DFT results

| Crystal | Symmetry | System | lab value | Method | Remark | Result |
|---|---|---|---|---|---|---|
| Cu2TeSe | P-6m2 | biaxial ε_∥ = -1%, (0001) plane | - | RPBE+D3 | - | electronic density of states near the Fermi level (within about 0.2 eV) 0.593 states/eV per atom; strain-induced change in total energy 0.836 meV per atom; average in-plane stress (tensile positive) -0.484 GPa |
| CsYHf2O6 | P4/mmm | - | - | PET-OMat-S (machine-learned potential) | - | frequency of the lowest Γ-point optical mode (negative values denote imaginary frequencies) -151.2 cm⁻¹ |
| KTiPBr2 | P-6m2 | with the lattice vectors of KHfPBr2 | - | PET-MAD-S 1.6 (machine-learned potential) | - | C44 19.64 GPa; ν (Hill average) 0.339 |
| Zn2SnSiO6 | R3 | biaxial ε_∥ = +1.6%, (0001) plane | - | PBE+D3(BJ) | - | directional harmonic mean hole mass ⟨1/m_h*⟩⁻¹ 2.330 mₑ |
| PdAu3 | I4/mmm | -0.75% uniaxial strain along [001] | - | PET-OMat-S (machine-learned potential) | - | volume per atom 17 Å3/atom |
| GeSi3 | R3m | +2% (0001) biaxial strain, out-of-plane dimension fixed | - | PET-OMat-S (machine-learned potential) | - | strain-induced change in total energy 10.25 meV per atom; average in-plane stress (tensile positive) 3.736 GPa |
| AlB3N3As | Pmm2 | - | - | MS2 | doubtful | directional harmonic mean hole mass ⟨1/m_h*⟩⁻¹ 0.413 mₑ |
| CoNiGeSi | P2_1/m | biaxial ε_∥ = -2%, (010) plane | - | MACE-MPA-0 (machine-learned potential) | - | strain-induced change in total energy 4.177 meV per atom; average in-plane stress (tensile positive) -2.630 GPa |
| Au2In | Amm2 | biaxial ε_∥ = +3%, (001) plane | - | optB88-vdW | - | electronic density of states near the Fermi level (within about 0.2 eV) 0.302 states/eV per atom |
| NbSiCSn | P3m1 | - | - | LDA | - | density of states at the Fermi energy 0.977 states/eV per atom |
| ScAsSe2Te | - | freestanding sheet | - | PET-OMAD-S (machine-learned potential) | without LO-TO splitting | highest-frequency Γ mode without LO–TO splitting 268 cm⁻¹ |
| CuCr2S4 | Fd-3m | - | saturation moment per atom = 0.657 μB (spinel, 4.5 K) | GGA-PBEsol | - | magnetic moment per atom 0.7 μB/atom |
| LaFeO3 | P3m1 | - | LaFeO3 (Pnma): volume = 12.14 Å³/atom (275 K, diffraction) | PET-OMat-S (machine-learned potential) | - | volume per atom 14 Å3/atom |
| Sr2H2ClBr | P4mm | uniaxially strained by -0.8% along [100] | - | PET-MAD-S 1.6+D3(BJ) (machine-learned potential) | - | volume per atom 20 Å3/atom |
| Sr2TiIrO6 | P4/mmm | - | - | MACE-MPA-0 (machine-learned potential) | - | volume per atom 13 Å3/atom |
| TiZrGe | Cmcm | +1.2% biaxial strain in the (001) plane | - | r2SCAN+SOC | - | density of states at the Fermi energy 1.157 states/eV per atom |
| InBiNb2S4Se4 | - | freestanding sheet | - | GGA-PBE | - | theoretical minimum direct energy gap 0.424 eV |
| Sn2WSiO8 | R3m | 1 GPa | - | GGA-PBEsol | - | volume per atom 26 Å3/atom |
| Hf2ZrTi2N5 | Imm2 | biaxial ε_∥ = +2%, (001) plane | - | revTPSS | - | electronic density of states near the Fermi level (within about 0.2 eV) 0.366 states/eV per atom |
| SrHfTa2O8 | Cm | biaxial ε_∥ = +0.75%, (001) plane | - | GGA-PBE | doubtful: the k-points may have missed a band edge, or a crossing of bands | electron band mass 1.19 mₑ |
| ZrTi3O8 | P-4m2 | biaxial ε_∥ = -2.4%, (110) plane | - | rev-vdW-DF2 | - | volume per atom 12 Å3/atom |
| Ti5Nb | Pmm2 | - | - | GGA-PBEsol | - | lattice parameter a 2.777 Å; unit cell dimension b 4.560 Å; cell parameter along the c axis 7.905 Å; ρ_calc 5.512 g/cc; average nearest-neighbor distance 2.678 Å; minimum distance from Ti to its nearest neighbors 2.616 Å |
| La4Y2O9 | R3 | biaxial ε_∥ = +1%, (0001) plane | - | MACE-MPA-0 (machine-learned potential) | - | strain-induced change in total energy 2.137 meV per atom; average in-plane stress (tensile positive) 2.146 GPa |
| Ga2PAs | P3m1 | - | - | PET-OMat-S (machine-learned potential) | - | volume per atom 22 Å3/atom |
| silicon(IV) oxide | Imma | biaxial ε_∥ = +0.8%, (100) plane | unstrained SiO2 (P42/mnm): highest zone-centre phonon = 966.2 cm⁻¹ (Raman) | GGA-PBE | without LO-TO splitting | highest-frequency Γ mode without LO–TO splitting 1193 cm⁻¹ |
| hcp Co | P63/mmc | +1.6% biaxial strain in the (0001) plane | - | GGA-PBE | without LO-TO splitting | highest-frequency Γ mode without LO–TO splitting 231 cm⁻¹ |
| GeSi7 | P-43m | - | - | r²SCAN | - | VRH shear modulus G 67.77 GPa; polycrystalline Young's modulus (Hill) 164.1 GPa; C11 163.6 GPa; C12 59.80 GPa; C44 81.00 GPa |
| MgZnO2 | P3m1 | biaxial ε_∥ = +2%, (0001) plane | - | PET-MAD-S 1.6 (machine-learned potential) | - | volume per atom 12 Å3/atom |
| KScSn2O6 | Amm2 | - | - | r²SCAN | - | ΔE_f -2.2 eV/atom |
| Co10Pd5Ni | Pm | +1% uniaxial strain along [001] | - | SevenNet-0 (machine-learned potential) | - | strain-induced change in total energy 0.749 meV per atom; axial stress under uniaxial loading (tensile positive) 1.916 GPa |
| TiMoN2 | P-6m2 | with the lattice vectors of ZrMoN2 | - | r2SCAN+D3(BJ)+SOC | - | electronic density of states near the Fermi level (within about 0.2 eV) 0.537 states/eV per atom; average Fermi velocity 2.005 10⁵ m/s |
| AgScSe2 | P4/mmm | - | - | MACE-MPA-0 (machine-learned potential) | - | ΔE_f -1.0 eV/atom |